## strontium metavanadate (C2/m, #12), Si<sub>V</sub> defect, under the most favorable growth conditions for the defect
r2SCAN with HSE06 band edges results
remark: The perfect crystal gains by a distortion that a defect or a carrier set off in another calculation, so it is probably unstable at 0 K, and these numbers are for the undistorted form
formation energy with Fermi level at valence band top (charge +2): -0.16 eV
formation energy with Fermi level at valence band top (charge 0): 2.56 eV
formation energy with Fermi level at valence band top (charge -1): 3.95 eV

## Cl3 O1 Rb6 (R-3c, #167)
r2SCAN+rVV10 results
computed band gap: 0.6 eV

## TiSn9O20 (C2/m), Nb on Ti's site
r2SCAN with HSE06 band edges results
remark: further charges may be stable; Its formation energy is below zero at every Fermi level, so either the crystal takes up this defect in bulk, or a competing phase that would limit it isn't listed
classical barrier to nonradiative capture (hole capture at charge 0): 1.48 eV

## NiRu2Ir2 (C2/c), 193Ir Mössbauer spectrum
r2SCAN meta-GGA results
quadrupole splitting (Ir): -0.36 mm/s
field gradient Vzz (Ir): -2.19 ×10²¹ V/m²
field gradient's asymmetry (Ir): 0.70

## Li3 Mn1 O6 Pb1 (P1, #1)
r2SCAN meta-GGA results
net magnetic moment: 0.0 μB/atom

## Cl6 Cr1 Cs1 V1 (P312, #149)
r2SCAN + SOC results
magnetic anisotropy energy: -0.018 meV per magnetic atom

## film of F-43m BP(111)B on P2<sub>1</sub>/m V<sub>2</sub>O<sub>5</sub>(001)
r2SCAN+rVV10 results
work of separation: 1.24 J/m²
shortest distance across: 1.34 Å
interface dipole: -2.26 eV

## Al5 Ca1 Pt1 (P4/mmm, #123)
r2SCAN meta-GGA results
field gradient Vzz (Pt): 5.25 ×10²¹ V/m²
field gradient's asymmetry (Pt): 0.00

## Ir1 La2 Ni3 Si4 (P-4m2, #115)
r2SCAN meta-GGA results
field gradient Vzz (Ir): -9.19 ×10²¹ V/m²
field gradient's asymmetry (Ir): 0.00

## Co1 Mg1 Y2 (P4/mmm, #123)
r2SCAN + SOC results
magnetic anisotropy constant: -0.046 MJ/m³
magnetic anisotropy energy: -0.028 meV per magnetic atom

## Au2 Ca3 Zn1 (P4/mmm, #123), 197Au Mössbauer effect
r2SCAN meta-GGA results
quadrupole splitting (Au): -0.55 mm/s
field gradient Vzz (Au): -5.21 ×10²¹ V/m²
field gradient's asymmetry (Au): 0.00

## marcasite-type RuSb2 (Pnnm), on the r2SCAN structure
G0W0 from r2SCAN results
computed band gap: 0.4 eV
experiment: band gap = 0.29 eV (orthorhombic marcasite-type, single crystal, electrical resistivity)

## 1T-platinum disulfide (P-3m1, #164), Mn<sub>Pt</sub> defect, under the most favorable growth conditions for the defect
r2SCAN+rVV10 with HSE06 band edges results
formation energy with Fermi level in mid gap: 0.39 eV

## Ba6 P1 Sn2 (P2<sub>1</sub>/c, #14)
r2SCAN meta-GGA results
distance to the next valence band of its spin: 0.00 eV

## Ba3AlSb3 (Cmce)
HSE06 + SOC results
undoped Seebeck coefficient (600 K): -23 μV/K

## In4 S1 Se3 (P6<sub>3</sub>mc, #186)
r2SCAN and r2SCAN+rVV10 results
remark: signs depend on the cell's orientation
Pockels coefficient (r33): -0.13 pm/V